formula & symmetry & functional & result & measured \\
\hline
Fe$_6$CoGa & P4/mmm, no. 123 & r2SCAN & rigidity modulus 88 GPa; elastic modulus 228 GPa & - \\
Ca2Ge7O16 & P-4b2 & HSE06 & V/N 12.1 Å^3/atom & volume = 11.92 Å³/atom (295 K, diffraction) \\